{"compound": "Co6FeMn", "space_group": "Amm2", "method": "r2SCAN", "volume [Å³ per atom]": 11.4}
{"compound": "Ag2Cs3F6", "space_group": "C2/c", "method": "r²SCAN+rVV10", "volume [Å³ per atom]": 20.4}
{"compound": "Cu15Ni", "space_group": "P-6m2", "method": "r2SCAN", "volume [Å³ per atom]": 11.4}
{"compound": "Sb2OSe2", "space_group": "C2/m", "method": "r²SCAN+D4", "volume [Å³ per atom]": 24.1}
{"compound": "Lu7Y8RuO16(O2)8", "space_group": "Cm", "method": "PBE0", "volume [Å³ per atom]": 12.5}
{"compound": "CrZr36Ge17N18", "space_group": "P-6m2", "method": "r2SCAN", "volume [Å³ per atom]": 15.9}
{"compound": "Mg6MnO8", "space_group": "Fm-3m", "method": "HSE06", "volume [Å³ per atom]": 9.7}
{"compound": "V2MnSrNa2O8", "space_group": "P21/c", "method": "r²SCAN+U", "volume [Å³ per atom]": 13.1, "lab value": "volume 13.29 Å³/atom (293 K, diffraction)"}
{"compound": "BiSrO2Cl", "space_group": "Cmcm", "method": "r2SCAN", "volume [Å³ per atom]": 20.1}
{"compound": "Zn5Pr6", "space_group": "I4/mmm", "method": "r2SCAN", "volume [Å³ per atom]": 26.4}
{"compound": "FeTaSi", "space_group": "Pnma", "method": "r2SCAN", "volume [Å³ per atom]": 13.6}
{"compound": "Ruddlesden–Popper Sn2Ba3O7", "method": "r2SCAN", "volume [Å³ per atom]": 15.5}
{"compound": "ZrSnSe4", "space_group": "P2/m", "method": "r²SCAN+rVV10", "volume [Å³ per atom]": 26.1}
{"compound": "low-temperature lithium orthoarsenate", "method": "r²SCAN+rVV10", "volume [Å³ per atom]": 10.2}
{"compound": "InTe2", "space_group": "Pnnm", "method": "r²SCAN+rVV10", "volume [Å³ per atom]": 35.9}
{"compound": "rhombohedral antimony tritelluride", "system": "without spin polarization", "method": "r²SCAN+rVV10", "volume [Å³ per atom]": 32.8, "lab value": "Sb2Te3 (R-3m): volume 31.24 Å³/atom (diffraction)"}
{"compound": "ScAg16B15Se32", "space_group": "I-4", "method": "r²SCANh", "volume [Å³ per atom]": 19.5}
{"compound": "AgSb2As", "space_group": "P4mm", "method": "r2SCAN", "volume [Å³ per atom]": 24.3}
{"compound": "BiGdSrBaO6", "space_group": "P-1", "method": "r2SCAN", "volume [Å³ per atom]": 15.7}
{"compound": "NiMg3O4", "space_group": "R-3m", "method": "r²SCAN+U", "volume [Å³ per atom]": 9.2}
{"compound": "AuY5Te4", "space_group": "I4/m", "method": "r²SCAN+rVV10", "volume [Å³ per atom]": 28.6}
{"compound": "CuRbSe4", "space_group": "P212121", "method": "r2SCAN", "volume [Å³ per atom]": 27.9}
{"compound": "Hf2AlN MAX phase", "space_group": "P63/mmc", "method": "revTPSS", "volume [Å³ per atom]": 15.5}
{"compound": "NbTa2In2S6", "space_group": "P-62m", "method": "r²SCAN+rVV10", "volume [Å³ per atom]": 20.9}